DFT results

We ran HSE06 on tetragonal O$_{6}$ReSr$_{2}$Zr (I4/m, tetragonal) and found that its computed E$_{g}$ (direct) is 2.28 eV.
We ran r2SCAN on orthorhombic Cr$_{2}$Ir$_{3}$Mn$_{2}$Pt (Pmm2, orthorhombic) and found that its incompressibility is 208 GPa.
When B5AsN4 (P21/c) is calculated with r2SCAN+rVV10, the net spin moment is 0.00 Bohr magnetons per atom.
Experimentally, VPt3 (Pm-3m) has a saturation moment per atom of 0.025 μB (4.2 K, high-field magnetization to 150 kOe). Experimentally, VPt3 (phase not stated) has an ordered moment of 1 μB (for V, 1.7 K, atomically ordered). When VPt3 (Pm-3m) is calculated with LDA, the highest magnetic moment on any atom is 1.28 μB, the μ_0M_s is 0.26 T, the unsigned degree of spin polarisation at E$_{F}$ is 75 % and the energy of the lowest non-ferromagnetic order relative to the ferromagnetic state is 37 meV per magnetic atom.
When the (0001) surface of trigonal As$_{2}$HgSn$_{2}$ (P$\bar{3}$m1, trigonal) is calculated with r2SCAN+rVV10, the γ$_{surf}$ is 0.35 J/m².
We ran r2SCAN+rVV10 on MgAl2SnSb4 (I-42m) and found that its ρ is 4.50 g cm⁻³ and its cohesive energy is 3.20 eV per atom.
Experiment gives Cu2As2O7 (monoclinic) a density of 4.67 g/cm³. When Cu2As2O7 (Fdd2) is calculated with r2SCAN+U+rVV10, the ρ is 4.95 g cm⁻³ and the energy above the convex hull of competing phases is 19 meV per atom.
We ran r2SCAN+DMFT at 600 K with a fixed double counting, paramagnetic on cubic ordered Zr$_{0.5}$Ti$_{0.5}$Fe$_{2}$ (F$\bar{4}$3m, cubic) (double counting: fixed, bands: r2scan, kelvin: 600) and found that its E$_{g}$ (DMFT, paramagnetic) is 0.0 eV, its maximum single-axis long-lived local moment of the paramagnetic phase from DMFT is 0.77 μB and its highest DMFT-calculated instantaneous local moment along the quantization axis is 1.96 μB.
When Sc3Ag (Imma) is calculated with r2SCAN, the formation enthalpy is -0.13 eV per atom.
We ran r2SCAN on Fe7As17 (C2/m) (remark: the magnetic order is undecided) and found that its highest magnetic moment on any atom is 1.31 μB, its μ_0M_s is 0.08 T and its unsigned degree of spin polarisation at E$_{F}$ is 56 %.
When Tl2W2O7 (P-1) is calculated with r2SCAN, the formation enthalpy is -1.97 eV per atom.
When the (1 0 5) surface of tetragonal Ba$_{3}$Cd$_{2}$O$_{5}$P$_{2}$Sc$_{2}$ (I4/mmm, tetragonal) is calculated with r2SCAN (remark: may be polar), the γ$_{surf}$ is 0.95 J/m².